Calculated properties

Compound & Symmetry & experimental value & Method & Result \\
\hline
LiAgS & Pnma, #62 & - & PBEsol & crystal density 4.461 g/cm³; average nearest-neighbour interatomic distance 2.386 Å; lattice parameter a 7.387 Å; b 4.575 Å; unit-cell parameter c 6.470 Å; average of the 3 shortest interatomic distances from the Li site 2.428 Å \\
B2 TiRh & Pm-3m & a = 3.126 Å (CsCl type, 1273 K, X-ray diffraction); TiRh (phase not stated): density = 8.31 g/cm³ & PBE & crystal density 8.324 g/cm³; average nearest-neighbour interatomic distance 2.693 Å; lattice parameter a 3.110 Å; average of the 8 shortest interatomic distances from the Ti site 2.693 Å \\
ZrSiC2 & P63mc, #186 & - & PBEsol & crystal density 4.539 g/cm³; average nearest-neighbour interatomic distance 1.972 Å; lattice parameter a 3.286 Å; average of the 4 shortest interatomic distances from the Zr site 2.139 Å \\
SnCd4SiO8 & I-4, #82 & - & PBEsol & crystal density 5.869 g/cm³; average nearest-neighbour interatomic distance 1.921 Å; lattice parameter a 7.661 Å; unit-cell parameter c 6.984 Å; average of the 4 shortest interatomic distances from the Cd site 2.207 Å \\
ordered Hg0.5Zn0.5O & P3m1, #156 & - & PBEsol & crystal density 8.676 g/cm³; average nearest-neighbour interatomic distance 2.012 Å; lattice parameter a 3.335 Å; unit-cell parameter c 5.922 Å; average of the 4 shortest interatomic distances from the O site 2.121 Å \\
NiHgPd2O4 & C2/m, #12 & - & LDA & crystal density 8.906 g/cm³; average nearest-neighbour interatomic distance 1.944 Å; lattice parameter a 11.80 Å; b 2.879 Å; unit-cell parameter c 5.913 Å; lattice angle β of the conventional cell 95.60 deg \\
SnSi2 & Fm-3m, #225 & - & PBE & crystal density 4.106 g/cm³; average nearest-neighbour interatomic distance 2.843 Å; lattice parameter a 6.565 Å; minimum pair distance r_min around Sn sites 2.843 Å \\
YMn6Sn6 & P6/mmm & a = 5.541, c = 9.035 Å & PBEsol & crystal density 8.512 g/cm³; average nearest-neighbour interatomic distance 2.725 Å; lattice parameter a 5.371 Å; unit-cell parameter c 8.830 Å; average of the 20 shortest interatomic distances from the Y site 3.305 Å \\
PNbO4 & Cmmm & - & LDA & crystal density 5.635 g/cm³; average nearest-neighbour interatomic distance 1.749 Å; lattice parameter a 6.446 Å; b 6.483 Å; unit-cell parameter c 2.650 Å; average of the 6 shortest interatomic distances from the P site 1.714 Å \\
Sn2Cs2Cl3Br3 & P4mm, #99 & - & PBE & crystal density 3.695 g/cm³; average nearest-neighbour interatomic distance 3.071 Å; lattice parameter a 5.757 Å; unit-cell parameter c 11.52 Å \\
TaBiSe4 & Cmmm, #65 & - & PBE & crystal density 6.778 g/cm³; average nearest-neighbour interatomic distance 2.629 Å; lattice parameter a 9.358 Å; b 9.530 Å; unit-cell parameter c 3.878 Å; mean first-shell distance ⟨R⟩ for the Se site 2.590 Å \\
tin dioxide & P42/nmc, #137 & SnO2 (rutile, P42/mnm): density = 6.85 g/cm³ & LDA & crystal density 7.517 g/cm³; average nearest-neighbour interatomic distance 2.026 Å; lattice parameter a 3.537 Å; unit-cell parameter c 5.322 Å; average of the 8 shortest interatomic distances from the Sn site 2.230 Å \\
Sr3SnTi2O9 & Cmmm & - & PBEsol & crystal density 5.577 g/cm³; average nearest-neighbour interatomic distance 2.097 Å; lattice parameter a 5.579 Å; b 16.75 Å; unit-cell parameter c 3.959 Å; average of the 12 shortest interatomic distances from the Sr site 2.794 Å \\
Zr2SiN4 & I-42d & - & PBE & crystal density 4.938 g/cm³; average nearest-neighbour interatomic distance 1.848 Å; lattice parameter a 7.311 Å; unit-cell parameter c 6.708 Å; average of the 4 shortest interatomic distances from the Zr site 2.134 Å \\
ordered Cd0.5Zn0.5Se & P-4m2, #115 & - & PBEsol & crystal density 5.534 g/cm³; average nearest-neighbour interatomic distance 2.501 Å; lattice parameter a 4.125 Å; unit-cell parameter c 5.919 Å; minimum pair distance r_min around Cd sites 2.622 Å \\
In2BP2As & P3m1 & - & r2SCAN & crystal density 4.783 g/cm³; average nearest-neighbour interatomic distance 2.295 Å; lattice parameter a 3.923 Å; unit-cell parameter c 9.828 Å; average of the 4 shortest interatomic distances from the B site 2.241 Å \\